DFT results

Cs2I6Sn (space group No. 225) / r²SCANh / unit-cell edge length a: 11.825 Å [measured: a = 11.628 Å (cubic vacancy-ordered perovskite, powder XRD)]
galaxite (Al2MnO4) / HSEsol / calculated band gap Eg: 4.60 eV
B1 FK / PBE0 / Debye characteristic temperature: 329 K [measured: Debye temperature 336 K (calorimetric, low-temperature limit)]
CaMn2O4 marokite / AM05 / speed of sound for longitudinal waves: 6.35 km s⁻¹ / vT: 3.74 km s⁻¹ / Debye characteristic temperature: 554 K
As2Mn2Sr (space group No. 164) / revTPSS / unit-cell edge length a: 4.200 Å / unit-cell parameter c: 7.241 Å [measured: a = 4.29, c = 7.24 Å (trigonal, corrugated honeycomb Mn layers, single crystal, 5 K, single-crystal neutron diffraction)]
KSi2P3 (space group C2/c) / r²SCAN+rVV10 / E_coh: 3.97 eV per atom
TaFe2 (space group P63/mmc) / PBE0 / spin magnetic moment μS on the tantalum atom: 0.53 Bohr magnetons / spin magnetic moment μS on the iron atom: 3.04 Bohr magnetons
clinopyroxene CaMgO6Si2 / r²SCANh / εs: 7.9 [measured: static permittivity 8.6 (diopside, at 1 MHz)]
Fe2O9Se3 (space group No. 176) / vdW-DF3-opt2 / mean atomic volume: 14.0 Å^3/atom [measured: volume 14.04 Å³/atom (293 K, diffraction)]
chalcopyrite CuGaSe2 (space group No. 122) / hybrid DFT (HSE06) / high-frequency dielectric constant: 7.61 [measured: electronic permittivity 7.3 (chalcopyrite, from refractive index squared)]
C15 Cu2Mg / BEEF-vdW / mean atomic volume: 15.0 Å^3/atom [measured: volume 14.42 Å³/atom (diffraction)]
defect chalcopyrite Ga2S4Zn (space group No. 82), single point on the r2SCAN geometry / B3LYP / calculated smallest direct band-gap energy Eg,dir: 3.80 eV
body-centered cubic Na / PBE0 / mean atomic volume: 37.7 Å^3/atom [measured: volume 37.98 Å³/atom (78 K, diffraction)]
cubic O3SrTi / revPBE+D3 (remark: the highest polar mode's) / ωTO(Γ): 531 cm⁻¹
AlCaN3Si (space group No. 9) / hybrid DFT (HSE06) / calculated smallest direct band-gap energy Eg,dir: 4.78 eV [measured: AlCaN3Si (Cmc21): optical gap 5.3 eV (powder, absorption edge, approximate, diffuse reflection)]
CCr2Ge MAX phase / DFT (PBE) / shear modulus (isotropic average): 87.6 GPa / polycrystalline elastic modulus E: 227 GPa / aggregate Poisson's ratio: 0.294 / elastic modulus C11: 284 GPa / elastic modulus C12: 129 GPa / elastic modulus C13: 124 GPa [measured: shear modulus 80 GPa (211 MAX phase), Young's modulus 245 GPa, Poisson's ratio 0.29 (ultrasound)]
YbTe (space group Fm-3m) / PBEsol, Reuss's bound at 300 K, on the crystal relaxed again in that / K0: 43 GPa [measured: bulk modulus 46 GPa]
EuLiPSe4 (space group No. 40), structure relaxed with r2SCAN+rVV10 / LC-ωPBE / calculated band gap Eg: 6.33 eV [measured: band gap 2.0 eV]
2-MnP4 (space group No. 2), single point on the r2SCAN geometry / hybrid DFT (HSE06) / calculated band gap Eg: 1.54 eV [measured: MnP4 (monoclinic 8-layer (8L), C2/c): band gap 0.28 eV (single crystal, thermal gap, twice the resistivity activation energy, resistivity vs temperature)]
clinopyroxene CaFeO6Si2 / DFT-LDA / unit-cell edge length a: 9.822 Å / cell length b: 8.688 Å / unit-cell parameter c: 5.116 Å / angle β between lattice vectors a and c: 103.64 degrees [measured: a = 9.851, b = 9.021, c = 5.252 Å (powder XRD, on the paper's own axes)]
GdNi (space group No. 63) / hybrid DFT (HSE06) / mean atomic volume: 20.6 Å^3/atom [measured: volume 20.66 Å³/atom (diffraction)]
InPd (space group No. 221) / r²SCANh / unit-cell edge length a: 3.260 Å [measured: a = 3.246 Å (CsCl type)]
I5Nb (space group No. 2) / HSEsol / unit-cell edge length a: 7.083 Å / cell length b: 7.622 Å / unit-cell parameter c: 10.302 Å / unit cell angle ∠(b, c): 109.09 degrees / angle β between lattice vectors a and c: 91.18 degrees / interaxial angle gamma: 116.03 degrees [measured: a = 7.591, b = 10.322, c = 6.977 Å (X-ray diffraction, on the paper's own axes)]
cubic BSb / vdW-DF-cx / unit-cell edge length a: 5.243 Å